DFT results

Ti<sub>3</sub>Mn<sub>3</sub>IrRh<sub>2</sub>Sn<sub>3</sub> (Imm2, #44)
functional: TM
remark: doubtful: the cell isn't fully relaxed
hole mass (harmonic mean over directions): 0.319 m_e
energy of mixing from TiMnRhSn and TiMnIrSn in the F-43m structure: -0.566 meV/atom

Rh<sub>2</sub>AuAl (P4/mmm, #123)
functional: WC
remark: without LO-TO splitting
highest zone-center phonon frequency: 259 cm-1

Pt<sub>2</sub>RhAl (P4/mmm, #123)
functional: optB86b-vdW
formation energy: -0.62 eV/atom

Ti<sub>2</sub>Ru<sub>4</sub>AgAl<sub>3</sub> (P4mm, #99)
functional: PET-OMat-S (machine-learned potential)
elastic constant C44: 79.37 GPa
Poisson's ratio (Hill average): 0.300
longitudinal speed of sound in a polycrystal: 5.673 km/s
transverse speed of sound in a polycrystal: 3.032 km/s
elastic Debye temperature: 412.5 K

lithium indium oxide (LiInO<sub>2</sub>) (I-42d, #122)
functional: LDA
remark: doubtful: it includes the strain energy of another functional's geometry
formation energy: -1.95 eV/atom

BiSbSeTe<sub>2</sub> (P2/m, #10)
functional: r2SCAN+rVV10
hole mass (harmonic mean over directions): 0.136 m_e

SrO<sub>3</sub> (Aea2, #41), pressure: 10 GPa
functional: HSE06
computed smallest direct gap: 4.674 eV

InAl<sub>3</sub>Ga<sub>3</sub>P<sub>4</sub>Sb<sub>3</sub> (Cm, #8), under biaxial strain of -1.5% in the (001) plane
functional: r2SCAN
energy relative to the unstrained cell: 4.509 meV/atom
mean in-plane stress, positive in tension: -2.000 GPa

barium hexafluorotitanate (BaTiF<sub>6</sub>) (Fm-3m, #225)
functional: HSE06+BSE
binding energy of the lowest direct exciton: 3.976 eV
energy of the lowest bright exciton: 4.459 eV
refractive index at 589 nm with excitons: 1.512

TaW<sub>3</sub>Mo<sub>4</sub> (Pmmm, #47), under biaxial strain of -0.75% in the (100) plane
functional: HISS
density of states within about 0.2 eV of the Fermi level: 0.369 states/eV per atom
mean in-plane stress, positive in tension: -4.972 GPa

KAlTe<sub>2</sub> (I4/mcm, #140)
functional: TPSS
formation energy: -0.82 eV/atom

Mn<sub>3</sub>Pt (Pm-3m, #221), under biaxial strain of +1% in the (110) plane
functional: PBEsol
remark: doubtful
density: 12.43 g/cm³
mean distance to the nearest neighbour: 2.566 Å
shortest distance from Mn to its first shell of neighbours: 2.566 Å
longest distance from Mn to its first shell of neighbours: 2.582 Å
strain normal to the (110) plane: 1.647 %

ZnTe (F-43m)
functional: LDA
computed band gap: 0.99 eV
expt.: band gap = 2.39 eV (2 K)

LaCuAs (P-6m2, #187)
functional: LDA
volume: 20.3 Å³/atom

Mg<sub>2</sub>Ag<sub>2</sub>PdSn (Cm, #8)
functional: BEEF-vdW
density of states within about 0.4 eV of the Fermi level: 0.244 states/eV per atom

TiMoC (Pmn2<sub>1</sub>, #31)
functional: PET-OMAD-S (machine-learned potential)
volume: 12.2 Å³/atom

A15 Nb<sub>3</sub>Rh, under biaxial strain of +1.5% in the (001) plane
functional: r2SCAN
volume: 17.4 Å³/atom
expt.: unstrained Nb3Rh (Pm-3n): volume = 16.73 Å³/atom (diffraction)

antifluorite dicalcium stannide, +2% axial strain along [001] at fixed cross-section
functional: PET-OMat-S+D3(BJ) (machine-learned potential)
energy relative to the unstrained cell: 2.774 meV/atom
uniaxial stress, positive in tension: 1.274 GPa

MoAg (P2<sub>1</sub>/m, #11)
functional: r2SCAN
formation energy: 0.43 eV/atom

Ge2SiC (P-4m2)
functional: SOGGA11
density of states within about 0.2 eV of the Fermi level: 0.100 states/eV per atom

Li2RbPSe3S (Cm)
functional: PBEsol
formation energy: -0.85 eV/atom

Sn<sub>2</sub>ZrF<sub>8</sub> (C2/m, #12), under biaxial strain of -1.2% in the (001) plane
functional: rVV10
lowest optical phonon at the zone centre (negative if imaginary): 53.16 cm⁻¹

RbLiSnCl<sub>6</sub> (P312, #149), pressure: 4 GPa
functional: r2SCAN
lattice constant a: 6.375 Å
lattice constant c: 6.426 Å
density: 3.112 g/cm³
mean distance to the nearest neighbour: 2.498 Å
shortest distance from Sn to its first shell of neighbours: 2.429 Å
longest distance from Sn to its first shell of neighbours: 2.429 Å

Nb<sub>2</sub>Co<sub>3</sub>Pd (C2, #5)
functional: PBEsol
Poisson's ratio (Hill average): 0.362
longitudinal speed of sound in a polycrystal: 5.527 km/s
transverse speed of sound in a polycrystal: 2.567 km/s
elastic Debye temperature: 363.5 K

SiSbH (R3m)
functional: OFR2
mean electron effective mass: 0.31 m_e

In<sub>3</sub>Al<sub>2</sub>Sb<sub>5</sub> (Imm2, #44)
functional: HSE06
computed band gap: 1.01 eV

Zr<sub>4</sub>Mo<sub>4</sub>Al<sub>3</sub>Ga (Amm2, #38), under biaxial strain of -1.2% in the (001) plane
functional: LDA
computed band gap: 0.00 eV

Sn<sub>3</sub>Si<sub>2</sub>Ge<sub>4</sub>C<sub>3</sub> (Cm, #8)
functional: SevenNet-l3i5 (machine-learned potential)
formation energy: 0.39 eV/atom

Pb2NH (P-3m1)
functional: r2SCAN
density of states within about 0.2 eV of the Fermi level: 0.211 states/eV per atom
mean Fermi velocity: 6.076 10⁵ m/s

Ba2CuAu (P63/mmc)
functional: PET-OMAD-S (machine-learned potential)
elastic constant C44: 25.08 GPa
highest zone-centre vibration of the computed cell: 185.4 cm⁻¹
energy of mixing from BaCu and BaAu in the P63/mmc structure: -44.66 meV/atom
Poisson's ratio (Hill average): 0.150
longitudinal speed of sound in a polycrystal: 2.919 km/s
transverse speed of sound in a polycrystal: 1.873 km/s

Pd10ZnHg (C2/m)
functional: r2SCAN+D3(BJ)-ATM+SOC
formation energy: -0.18 eV/atom

InAl<sub>2</sub> (C2/m, #12)
functional: r2SCAN
volume: 19.4 Å³/atom